DFT results

Crystal	Symmetry	Case	experiment	Functional	Remark	Result
Sn2Ge5Se7	R-3m, #166	-	-	MACE-MPA-0 (machine-learned potential)	-	lowest ω_opt(Γ) (< 0 if imaginary) -44.45 1/cm
MnSn6	Cmcm, #63	at 2 GPa	-	r²SCAN	-	d_max from Mn to its first coordination shell 3.290 Å; relative volume change -3.583 %
Ag2Mo2O7	P-1	+2% biaxial strain in the (100) plane	unstrained Ag2Mo2O7 (P-1): band gap 2.63 eV (diffuse reflectance)	r²SCAN	doubtful: the cell isn't fully relaxed	calculated bandgap 1.82 eV
FeN3O3Br	P63mc, #186	at 3 GPa	-	HSE06+D3	-	calculated direct gap Eg,dir 2.351 eV
CdZn4S2Se3	Imm2	-1% biaxial strain in the (100) plane	-	GGA-PBEsol	-	conduction-band effective mass 0.11 mₑ
CaCuOTe	P4/nmm, #129	-	-	MS-B86bl	-	heat of formation -1.07 eV per atom
GeIrSi	Pnma, #62	-	-	LAK	-	N(E) within ~0.4 eV of EF 0.343 states/eV per atom
CuSc4AlTe8	P-42m, #111	-	-	HSE	-	calculated direct gap Eg,dir 1.600 eV
Co2RhAl4	R-3m, #166	-	-	r²SCAN	-	cell volume per atom 13.3 Å^3/atom
CaYCo2Al	Imm2, #44	-	-	r²SCAN	-	heat of formation -0.08 eV per atom
TiCoPtZn	F-43m, #216	-	-	DFT-LDA	not the ground state	cell volume per atom 12.9 Å^3/atom
Fe6CoMn2Ni3	P4mm, #99	-	-	r²SCAN	-	net spin moment 2.12 μ_B/atom
Fe4CoPd2Ni	I4/mmm	-	-	GGA-PBEsol	-	lowest ω_opt(Γ) (< 0 if imaginary) 88.28 1/cm
tetrabromosilane (SiBr4)	I-43m, #217	at 1 GPa	-	r2SCAN+D3(BJ)	-	calculated direct gap Eg,dir 4.403 eV
NiZn2In	P63/mmc, #194	-	-	PET-OMat-S (machine-learned potential)	without LO-TO splitting	maximum zone-center phonon frequency (no LO-TO splitting) 223 1/cm
Sr3SnSe	Pm-3m, #221	-	-	r²SCAN	-	G_VRH 21.19 GPa; Hill-averaged Young's modulus 51.89 GPa; single-crystal elastic constant C11 85.36 GPa; single-crystal elastic constant C12 4.35 GPa; single-crystal elastic constant C44 13.31 GPa
Pb4SnSe2Te3	R3m, #160	at 1 GPa	-	GFN1-xTB (tight binding)	-	cell volume per atom 27.2 Å^3/atom
perovskite KTO	-	+2% biaxial strain in the (110) plane, other dimensions held	-	DFT-LDA	doubtful	harmonic mean of the directional hole effective masses 1.443 mₑ
Ba2SrBr6	P-62m, #189	-	-	AM05	-	calculated bandgap 3.66 eV
Fe2ZnAl	I4/mmm, #139	spins alternating (110) planes	-	GGA-PBEsol	-	cell volume per atom 12.0 Å^3/atom
manganese(II) sulfide (MnS)	P63mc, #186	-	MnS (F-43m): volume 21.95 Å³/atom (diffraction)	r²SCAN	not the ground state	cell volume per atom 22.5 Å^3/atom
La4FeCuCo2Ge8	Cm, #8	at 5 GPa	-	r²SCAN	-	N(E) within ~0.4 eV of EF 0.491 states/eV per atom
YCuSi	P63/mmc, #194	-	-	DFT-LDA	-	N(E) within ~0.2 eV of EF 0.432 states/eV per atom
Sr2CuMnO3Se	P4/nmm, #129	-	-	HSE	-	net spin moment 0.51 μ_B/atom